Simulation summary

compound & space group & case & experiment & theory & remark & result \\
\hline
wurtzite ZnS & P63mc, hexagonal & -2.4% uniaxial strain parallel to [11-20] & unstrained ZnS (P63mc): volume = 19.81 Å³/atom (diffraction) & PET-OMAD-S (machine-learned potential) & - & cell volume per atom 19.0 Å^3/atom \\
tetragonal ScSbTe & P4/nmm, tetragonal & - & - & HSE06 hybrid DFT & - & electronic DOS in a window of about ±0.2 eV centered on the Fermi energy 0.364 states/eV per atom \\
orthorhombic BeCd3SeTe3 & Pmm2, orthorhombic & - & - & DFT (PBEsol) & without LO-TO splitting & highest optical phonon frequency at Γ 421 cm-1 \\
cubic Cu3In & Pm-3m, cubic & - & - & r2SCAN meta-GGA & without LO-TO splitting & highest optical phonon frequency at Γ 208 cm-1 \\
cubic CoCu4Sn & F-43m, cubic & - & - & HSE06 hybrid DFT & not the ground state & calculated bandgap 0.00 eV \\
triclinic ordered CsSbS0.5TeSe0.5 & P1, triclinic & - & - & DFT (PBEsol) & - & harmonic average of the effective mass of holes over crystal directions 1.045 m0; G_H 3.91 GPa; VRH Young's modulus 10.33 GPa; Poisson's ratio (Hill) 0.320; longitudinal wave speed c_L in a polycrystal 1.817 km s⁻¹ \\
PdPtNi8 & P4/m & - & - & PBEsol+SOC & doubtful: it includes the strain energy of another functional's geometry & ΔE_mix vs. I4/m PtNi4 and I4/m PdNi4 0.296 meV atom⁻¹ \\
BaSb2As2O11 & R-3m & - & - & DFT (PBEsol) & - & cell volume per atom 15.5 Å^3/atom \\
trigonal In2Ga3AlAs6 & P3m1, trigonal & - & - & r2SCAN meta-GGA & without LO-TO splitting & highest optical phonon frequency at Γ 369 cm-1 \\
cubic Nb3Ni & Pm-3n, cubic & - & - & HSE06 hybrid DFT & - & cell volume per atom 16.1 Å^3/atom \\
monoclinic Cs2Mg2CuAgSe4 & C2/m, monoclinic & - & - & HSE06 hybrid DFT & - & density 4.382 g/cm3; mean nearest-neighbor separation 2.690 Å; a 14.82 Å; b-axis length 6.504 Å; unit cell dimension c 6.305 Å; angle between the a and c axes of the conventional cell 91.13 ° \\
trigonal BeZnSeTe & P3m1, trigonal & - & - & DFT-LDA & - & cell volume per atom 21.4 Å^3/atom \\